{"formula": "RbMnF4", "sg": "P2_1/c, monoclinic", "xc": "r2SCAN+U", "remark": "without LO-TO splitting", "maximum zone-center phonon frequency (no LO-TO splitting) [cm^-1]": 626}
{"formula": "Cu2SiSe3", "sg": "Cmc21", "xc": "r2SCAN meta-GGA", "remark": "without LO-TO splitting", "maximum zone-center phonon frequency (no LO-TO splitting) [cm^-1]": 430}
{"formula": "La2Rh2In", "sg": "P4/mbm", "xc": "r2SCAN meta-GGA", "remark": "without LO-TO splitting", "maximum zone-center phonon frequency (no LO-TO splitting) [cm^-1]": 146}
{"formula": "Mg3ZnO4", "sg": "Pmmm, orthorhombic", "xc": "r2SCAN meta-GGA", "remark": "without LO-TO splitting", "maximum zone-center phonon frequency (no LO-TO splitting) [cm^-1]": 585}
{"formula": "C7H9N", "sg": "Fdd2, orthorhombic", "xc": "r2SCAN+rVV10", "remark": "has imaginary modes; without LO-TO splitting", "maximum zone-center phonon frequency (no LO-TO splitting) [cm^-1]": 3166}
{"formula": "La4Ti3O12", "sg": "R-3, rhombohedral", "xc": "r2SCAN meta-GGA", "remark": "without LO-TO splitting", "maximum zone-center phonon frequency (no LO-TO splitting) [cm^-1]": 756}
{"formula": "TiWO4", "sg": "P2/m, monoclinic", "xc": "r2SCAN+U", "remark": "without LO-TO splitting", "maximum zone-center phonon frequency (no LO-TO splitting) [cm^-1]": 792}
{"formula": "Sr5Bi3", "sg": "P6_3/mcm, hexagonal", "xc": "r2SCAN+rVV10", "remark": "without LO-TO splitting", "maximum zone-center phonon frequency (no LO-TO splitting) [cm^-1]": 155}
{"formula": "ThSnI6", "sg": "P-31c, trigonal", "xc": "r2SCAN+rVV10", "remark": "without LO-TO splitting", "maximum zone-center phonon frequency (no LO-TO splitting) [cm^-1]": 162}
{"formula": "CsKYb2P2", "sg": "P4mm, tetragonal", "xc": "r2SCAN+rVV10", "remark": "without LO-TO splitting", "maximum zone-center phonon frequency (no LO-TO splitting) [cm^-1]": 217}
{"formula": "MgZnSnF6", "sg": "P312, trigonal", "xc": "r2SCAN meta-GGA", "remark": "without LO-TO splitting", "maximum zone-center phonon frequency (no LO-TO splitting) [cm^-1]": 442}
{"formula": "ErWO4Cl", "sg": "C2/m, monoclinic", "xc": "r2SCAN meta-GGA", "remark": "has imaginary modes; without LO-TO splitting", "maximum zone-center phonon frequency (no LO-TO splitting) [cm^-1]": 1006}
{"formula": "BaFeO3", "sg": "Cmcm, orthorhombic", "xc": "r2SCAN+U", "remark": "has imaginary modes; without LO-TO splitting", "maximum zone-center phonon frequency (no LO-TO splitting) [cm^-1]": 661}
{"formula": "CoMnO4", "sg": "Pmc2_1, orthorhombic", "xc": "r2SCAN+U+rVV10", "remark": "without LO-TO splitting", "maximum zone-center phonon frequency (no LO-TO splitting) [cm^-1]": 636}
{"formula": "α′H-C2S", "xc": "r2SCAN meta-GGA", "remark": "has imaginary modes; without LO-TO splitting", "maximum zone-center phonon frequency (no LO-TO splitting) [cm^-1]": 980}
{"formula": "ZnSe (zinc(II) selenide)", "sg": "P6_3mc, hexagonal", "xc": "r2SCAN meta-GGA", "remark": "without LO-TO splitting", "maximum zone-center phonon frequency (no LO-TO splitting) [cm^-1]": 246, "measured": "ZnSe (zincblende, F-43m): highest zone-centre phonon 207 cm⁻¹ (Raman scattering)"}